LaFeMoC2 (space group #119) by TM => density of states N(E) averaged over approximately E_F ± 0.4 eV 0.643 states/eV per atom, mixing energy relative to LaFe2C2 and LaMo2C2 in the I4/mmm structure 30.80 meV/atom
CuHfO3 (space group #161) by rev-vdW-DF2 => density of states N(E) averaged over approximately E_F ± 0.4 eV 0.477 states/eV per atom, DOS spin polarization near E_F -45.24 %, maximum spin magnetic moment on a single atom 0.582 Bohr magnetons
MgMnPt2 (space group #47), at a pressure of 1.5 GPa by PBEsol+SOC => density of states N(E) averaged over approximately E_F ± 0.4 eV 0.388 states/eV per atom, maximum spin magnetic moment on a single atom 3.798 Bohr magnetons, maximum magnitude of the site-projected orbital moment 0.030 Bohr magnetons
Ca2Fe3CoSi2P2 (space group C2) by PBEsol => density of states N(E) averaged over approximately E_F ± 0.4 eV 0.640 states/eV per atom, G_VRH 93.73 GPa, E_Hill 224.6 GPa, highest Γ-point phonon frequency of the simulation cell 424.5 1/cm, mixing energy relative to CaCo2SiP and CaFe2SiP in the I4mm structure -13.26 meV/atom, polycrystalline Poisson's ratio ν (Hill average) 0.198
Ti6Al3CN2 (space group #12), using the Hf6Al3CN2 cell parameters by r2SCAN-L => density of states N(E) averaged over approximately E_F ± 0.4 eV 0.690 states/eV per atom
Sr2PdPtBi2 (space group #7) by HSE06 => density of states N(E) averaged over approximately E_F ± 0.4 eV 0.351 states/eV per atom, G_VRH 20.70 GPa, E_Hill 55.46 GPa, polycrystalline Poisson's ratio ν (Hill average) 0.340, v_L (polycrystal) 3.142 km s⁻¹, v_t (polycrystal) 1.548 km s⁻¹
PtAg2Au (space group #123) by HSE12 => density of states N(E) averaged over approximately E_F ± 0.4 eV 0.231 states/eV per atom
VNb5N6 (space group #155) by HSE06 => density of states N(E) averaged over approximately E_F ± 0.4 eV 0.054 states/eV per atom
FeO2 (space group #136) by LDA (remark: not the ground state; doubtful) => density of states N(E) averaged over approximately E_F ± 0.4 eV 0.892 states/eV per atom
TaWO4 (space group #113) by LDA => density of states N(E) averaged over approximately E_F ± 0.4 eV 0.380 states/eV per atom
ordered CrSn1.5Ge0.5 (space group #38) by LDA => density of states N(E) averaged over approximately E_F ± 0.4 eV 0.640 states/eV per atom
VSn3S5Se3 (space group Pm) by vdW-DF-cx => density of states N(E) averaged over approximately E_F ± 0.4 eV 0.319 states/eV per atom, DOS spin polarization near E_F 34.14 %, maximum spin magnetic moment on a single atom 0.661 Bohr magnetons
Bi2O2Te (space group #69) by LDA => density of states N(E) averaged over approximately E_F ± 0.4 eV 0.071 states/eV per atom
WPt4 (space group #87) by PBEsol => density of states N(E) averaged over approximately E_F ± 0.4 eV 0.818 states/eV per atom, G_VRH 125.6 GPa, E_Hill 331.7 GPa, elastic stiffness constant C11 451.0 GPa, elastic stiffness constant C12 222.2 GPa, elastic stiffness constant C13 246.7 GPa
TaN (space group #63) by r2SCAN => density of states N(E) averaged over approximately E_F ± 0.4 eV 0.242 states/eV per atom
Mg2Sn4Bi3As (space group Cm) by LDA => density of states N(E) averaged over approximately E_F ± 0.4 eV 0.384 states/eV per atom
Pd3PtSn4 (space group #6) by PBEsol => density of states N(E) averaged over approximately E_F ± 0.4 eV 0.267 states/eV per atom, highest Γ-point phonon frequency of the simulation cell 191.4 1/cm, mixing energy relative to PdSn and PtSn in the Pnma structure -7.195 meV/atom
TaWV2S8 (space group Pmm2) by r2SCAN+D3(BJ) => density of states N(E) averaged over approximately E_F ± 0.4 eV 0.276 states/eV per atom, DOS spin polarization near E_F -28.04 %, maximum spin magnetic moment on a single atom 1.249 Bohr magnetons
Pb2NiN2 (space group #69) by r2SCAN+rVV10 => density of states N(E) averaged over approximately E_F ± 0.4 eV 0.334 states/eV per atom, maximum spin magnetic moment on a single atom 1.072 Bohr magnetons
Nb3WO8 (space group #221), +2.4% uniaxial strain parallel to [111] by r2SCAN => density of states N(E) averaged over approximately E_F ± 0.4 eV 1.085 states/eV per atom, total energy per atom referenced to zero strain 2.303 meV/atom, uniaxial tensile stress (negative in compression) 3.906 GPa
Ti4Ta4Se3S (space group I4mm) by r2SCAN+D3(BJ)-ATM => density of states N(E) averaged over approximately E_F ± 0.4 eV 0.536 states/eV per atom, mixing energy relative to TiTaSe and TiTaS in the P4/nmm structure 2.656 meV/atom
Mn3SnN antiperovskite by HSEsol => density of states N(E) averaged over approximately E_F ± 0.4 eV 0.370 states/eV per atom, DOS spin polarization near E_F 22.57 %, maximum spin magnetic moment on a single atom 4.143 Bohr magnetons; vs observed: ordered moment 2.5 μB (powder, for Mn, 250 K, neutron diffraction)
YScTe (space group #129) by r2SCAN+rVV10 => density of states N(E) averaged over approximately E_F ± 0.4 eV 0.796 states/eV per atom
Y6AlGaSe4 (space group C2/m) by PBEsol => density of states N(E) averaged over approximately E_F ± 0.4 eV 0.281 states/eV per atom, G_VRH 43.97 GPa, E_Hill 110.2 GPa, highest Γ-point phonon frequency of the simulation cell 297.0 1/cm, mixing energy relative to Y3GaSe2 and Y3AlSe2 in the Immm structure 1.144 meV/atom, polycrystalline Poisson's ratio ν (Hill average) 0.252
ordered ZrTe0.5Se0.5 (space group #74) by HSE06 => density of states N(E) averaged over approximately E_F ± 0.4 eV 0.497 states/eV per atom, highest Γ-point phonon frequency of the simulation cell 222.5 1/cm, mixing energy relative to ZrSe and ZrTe in the P4/nmm structure 15.60 meV/atom
GaIn6N2As5 (space group #160) by PBEsol => density of states N(E) averaged over approximately E_F ± 0.4 eV 0.107 states/eV per atom
ZrTaAlC (space group #8) by HSE06 => density of states N(E) averaged over approximately E_F ± 0.4 eV 0.271 states/eV per atom, mixing energy relative to Zr2AlC and Ta2AlC in the R3m structure -0.333 meV/atom
Mg2Au2AlGa (space group P-4m2) by optB88-vdW => density of states N(E) averaged over approximately E_F ± 0.4 eV 0.388 states/eV per atom, mixing energy relative to MgAuGa and MgAuAl in the F-43m structure -2.115 meV/atom
Hf2ZrTaSe2Te6 (space group #1) by optB88-vdW => density of states N(E) averaged over approximately E_F ± 0.4 eV 0.420 states/eV per atom, mixing energy relative to HfZrSeTe3 and HfTaSeTe3 in the Cm structure 1.237 meV/atom
HfNbTa2Ge2 (space group #63), at a pressure of 5 GPa by r2SCAN+SOC => density of states N(E) averaged over approximately E_F ± 0.4 eV 0.393 states/eV per atom
YSn3Sb4 (space group #221) by r2SCAN+rVV10 => density of states N(E) averaged over approximately E_F ± 0.4 eV 0.497 states/eV per atom
Mg5NbO6 (space group #12) by HSE06 (remark: doubtful: a missing or small moment may come from starting with too little spin, or none) => density of states N(E) averaged over approximately E_F ± 0.4 eV 0.241 states/eV per atom